{"formula": "MoO5P", "sg": "P4/n, #85", "xc": "r2SCAN+U+rVV10", "ΔHf [eV/atom]": -2.2}
{"formula": "K2CrF6", "sg": "I4/mmm", "xc": "r2SCAN+rVV10", "calculated minimum direct band gap [eV]": 0.83}
{"formula": "Ba4O9Ta2", "sg": "P63/mmc, #194", "xc": "r2SCAN", "net magnetic moment μ [μ_B/atom]": 0.0}
{"formula": "UMgRu2", "sg": "Fm-3m", "xc": "PBE", "net magnetic moment μ [μ_B/atom]": 0.3}
{"formula": "B2CoY", "sg": "Pnma, #62", "case": "NM calculation", "xc": "r2SCAN", "crystallographic density Dx [g/cm^3]": 6.18, "atomization energy per atom [eV/atom]": 5.79, "density of states at the Fermi level [per eV per atom]": 0.224}
{"formula": "FePV6", "sg": "I4/mmm, #139", "xc": "r2SCAN", "largest atomic magnetic moment [μ_B]": 2.19, "magnetization [T]": 0.08, "spin polarization ratio at the Fermi energy (absolute value) [%]": 28, "energy gain of the FM state over the most stable alternative spin configuration [meV per magnetic atom]": 13}
{"formula": "Eu2Be3SiP2", "sg": "P3m1", "xc": "r2SCAN", "elastic shear modulus [GPa]": 57, "modulus of elasticity in tension [GPa]": 136}
{"formula": "F7HfNa3", "sg": "Fmm2, #42", "xc": "HSE06", "calculated bandgap [eV]": 8.6}
{"formula": "antifluorite K2Te", "xc": "HSE06", "calculated minimum direct band gap [eV]": 2.96, "crystallographic density Dx [g/cm^3]": 2.48, "energy above the convex hull of competing phases [meV atom⁻¹]": -181, "lab value": "density = 2.52 g/cm³ (fluorite, pycnometric)"}
{"formula": "MoNTe", "sg": "P4/nmm", "xc": "HSE06", "calculated bandgap [eV]": 0.0}
{"formula": "CuFeI4", "sg": "I-4, #82", "xc": "r2SCAN+rVV10", "ΔHf [eV/atom]": -0.3}
{"formula": "Mg2P2O7·2H2O", "sg": "C2, #5", "xc": "r2SCAN", "crystallographic density Dx [g/cm^3]": 2.77, "energy above the convex hull of competing phases [meV atom⁻¹]": 50, "atomization energy per atom [eV/atom]": 4.78}
{"formula": "CSbSm3", "sg": "Pm-3m, #221", "xc": "the Hubbard-I limit (on PBEsol, with multiplets scaled to measurement)", "Hubbard-I f-ion valence": 3, "VB → f electron transfer energy in the Hubbard-I limit [eV]": 1.1}
{"formula": "Hf2Ni2Sn", "sg": "P63/mmc", "xc": "r2SCAN", "crystallographic density Dx [g/cm^3]": 10.78, "energy above the convex hull of competing phases [meV atom⁻¹]": 195, "atomization energy per atom [eV/atom]": 5.47, "density of states at the Fermi level [per eV per atom]": 0.09}
{"formula": "Ba2O6PaTi", "sg": "Fm-3m, #225", "xc": "r2SCAN", "V/N [Å³/atom]": 15}
{"formula": "LuMn4P4Sr", "sg": "P4/mmm, #123", "xc": "r2SCAN", "net magnetic moment μ [μ_B/atom]": 0.0}